{"formula": "RhYPO", "sg": "P4/nmm", "xc": "r2SCAN meta-GGA", "enthalpy of formation [eV/atom]": -2.26}
{"formula": "PbBa₂GeO₆", "sg": "P2₁", "xc": "GGA-PBEsol", "static relative permittivity": 12.2}
{"formula": "Hg₄Zn₂Se₅Te", "sg": "P3m1", "case": "(10-10) plane strained biaxially by +3%", "xc": "r²SCAN+SOC", "average volume per atom [Å^3/atom]": 28.7}
{"formula": "AuCuY₂", "sg": "Fm-3m", "case": "lattice parameters set to Y₂CuGa values", "xc": "LAK", "mean density of states in a window of roughly ±0.2 eV centred on E_F [states/eV per atom]": 0.532, "mean Fermi velocity ⟨v_F⟩ [10⁵ m/s]": 5.128}
{"formula": "CaHgBr2", "sg": "R-3m", "xc": "GGA-PBEsol", "average ε_∞": 3.086, "direction-averaged n(0)": 1.757, "birefringence (n_e − n_o)": -0.112}
{"formula": "Mg2MoWSe8", "sg": "C2", "xc": "SCAN+rVV10", "average volume per atom [Å^3/atom]": 24.8}
{"formula": "ScTiAg2", "sg": "Pmma", "case": "on the lattice of ScTiPt2", "xc": "GGA-PBEsol", "mean NN distance [angstrom]": 2.744, "average nearest-neighbor distance at the 12-coordinate Ag site [angstrom]": 2.841}
{"formula": "AlRhRuTi", "sg": "P4mm", "xc": "DFT-LDA", "average volume per atom [Å^3/atom]": 13.4}
{"formula": "Sb2Te3", "sg": "Fdd2", "xc": "r2SCAN meta-GGA", "remark": "doubtful: the gap is so narrow that the bands may be inverted", "directionally averaged hole effective mass (harmonic mean) [m_e]": 0.147, "observed": "Sb2Te3 (R-3m): hole mass = 0.34 m_e (300 K)"}
{"formula": "AuRuHfMg", "sg": "F-43m", "xc": "rSCAN", "mean density of states in a window of roughly ±0.2 eV centred on E_F [states/eV per atom]": 0.530, "mean Fermi velocity ⟨v_F⟩ [10⁵ m/s]": 5.674}
{"formula": "GaAuTe₂", "sg": "I-42d", "case": "+3.6% uniaxial deformation along [110]", "xc": "SOGGA11", "elastic strain energy [meV atom⁻¹]": 6.471, "axial stress under uniaxial loading (tensile positive) [GPa]": 1.889}
{"formula": "CsKRb2Br4F4", "sg": "Amm2", "xc": "GGA-PBEsol", "enthalpy of formation [eV/atom]": -1.88}
{"formula": "CsIF₆", "sg": "R-3m", "xc": "r2SCAN meta-GGA", "remark": "doubtful: two programs disagree under PBEsol", "average volume per atom [Å^3/atom]": 20.3}
{"formula": "Zn₂Pt₃W", "sg": "P4/mmm", "xc": "PET-OMat-S (machine-learned potential)", "Hill-averaged shear modulus G_H [GPa]": 75.00, "Young's modulus E in the Hill approximation [GPa]": 199.1, "elastic tensor component C11 [GPa]": 338.1, "elastic tensor component C12 [GPa]": 95.17, "elastic tensor component C13 [GPa]": 156.4, "elastic tensor component C33 [GPa]": 244.2}
{"formula": "CaWSe4", "sg": "I41/a", "xc": "PET-OMAD-S (machine-learned potential)", "B_0 [GPa]": 37}
{"formula": "2H beta-CuCNS", "xc": "r2SCAN meta-GGA", "remark": "without LO-TO splitting", "top zone-centre optical mode [cm⁻¹]": 2207, "observed": "CuCNS (3-layer polytype, R3m): highest zone-centre phonon = 2173 cm⁻¹ (powder, Raman)"}
{"formula": "RuCo₂Si₂", "sg": "I4/mmm", "case": "(001) biaxial strain, ε_∥ = +2%, ε_⊥ = 0", "xc": "mBEEF", "magnetization M [Bohr magnetons per atom]": 0.35}
{"formula": "Al₅GaP₅As", "sg": "Cm", "case": "(001) plane strained biaxially by +1%", "xc": "r2SCAN meta-GGA", "remark": "without LO-TO splitting", "top zone-centre optical mode [cm⁻¹]": 443}
{"formula": "Pt3GeSi2", "sg": "C222", "xc": "DFT-LDA", "remark": "doubtful: it includes the strain energy of another functional's geometry", "enthalpy of formation [eV/atom]": -0.37}
{"formula": "PbZr", "sg": "Cmcm", "xc": "WC", "mean density of states in a window of roughly ±0.2 eV centred on E_F [states/eV per atom]": 0.587}
{"formula": "ZnHg₅Se₂Te₄", "sg": "P3m1", "xc": "r2SCAN meta-GGA", "remark": "doubtful: two programs disagree under PBEsol", "average volume per atom [Å^3/atom]": 32.3}
{"formula": "Ti2Ta4N3", "sg": "Cm", "xc": "r2SCAN meta-GGA", "average nearest-neighbor distance at the 3-coordinate Ta site [angstrom]": 2.148}
{"formula": "Ga₃Ni₃Co₃ZrHf₂", "sg": "Imm2", "xc": "HSE06 hybrid DFT", "computed E_g [eV]": 0.00}
{"formula": "NiMo₂W", "sg": "I4/mmm", "xc": "r2SCAN meta-GGA", "mean density of states in a window of roughly ±0.2 eV centred on E_F [states/eV per atom]": 0.853, "mean Fermi velocity ⟨v_F⟩ [10⁵ m/s]": 4.027}
{"formula": "Cu₂NaPSe₄", "sg": "I-42m", "xc": "PBEsol+U", "m_e* [m_e]": 0.17}
{"formula": "In₂ScYN₄", "sg": "P4mm", "xc": "LC-ωPBE", "average volume per atom [Å^3/atom]": 12.5}
{"formula": "HfCu2Zn", "sg": "P4/mmm", "case": "on the lattice of HfIr2Zn", "xc": "HSEsol+SOC", "mean density of states in a window of roughly ±0.2 eV centred on E_F [states/eV per atom]": 0.638}
{"formula": "Al₂BaTe₂Se₂", "sg": "Pnc2", "xc": "GGA-PBEsol", "lowest optical-branch frequency at the BZ center (negative for an imaginary mode) [cm⁻¹]": 28.28, "average ε_∞": 6.367, "direction-averaged n(0)": 2.523}
{"formula": "NbNi", "sg": "P4/nmm", "xc": "AM05", "mean density of states in a window of roughly ±0.2 eV centred on E_F [states/eV per atom]": 0.752, "mean Fermi velocity ⟨v_F⟩ [10⁵ m/s]": 3.399}
{"formula": "Al₄SiO₈", "sg": "C2/m", "xc": "MACE-MPA-0 (machine-learned potential)", "Hill-averaged shear modulus G_H [GPa]": 107.3, "Young's modulus E in the Hill approximation [GPa]": 270.2, "Poisson's ratio ν_H in the Hill approximation": 0.259, "polycrystalline P-wave velocity [km s⁻¹]": 9.796, "shear sound speed (polycrystalline) [km s⁻¹]": 5.585, "Debye temperature derived from elastic moduli [K]": 863.5}
{"formula": "InMgCsBr₂Cl₄", "sg": "C2", "xc": "TM", "enthalpy of formation [eV/atom]": -1.66}
{"formula": "LaY5Al4", "sg": "P4/mmm", "xc": "GGA-PBEsol", "enthalpy of formation [eV/atom]": -0.35}